Benchmark for C6H4N3Cl (P-1)

### Volume
| source | value | notes |
|---|---|---|
| measured | 10.63 Å³/atom | 100 K, diffraction |
| PET-MAD-S 1.6+D3(BJ) (machine-learned potential) | 10.68 Å³/atom | calculated |
| r2SCAN+D3(BJ) | 10.41 Å³/atom | calculated |
| r2SCAN+rVV10 | 10.24 Å³/atom | calculated |
| PET-OMAD-S+D3(BJ) (machine-learned potential) | 10.25 Å³/atom | calculated |
| rVV10 | 10.4 Å³/atom | calculated |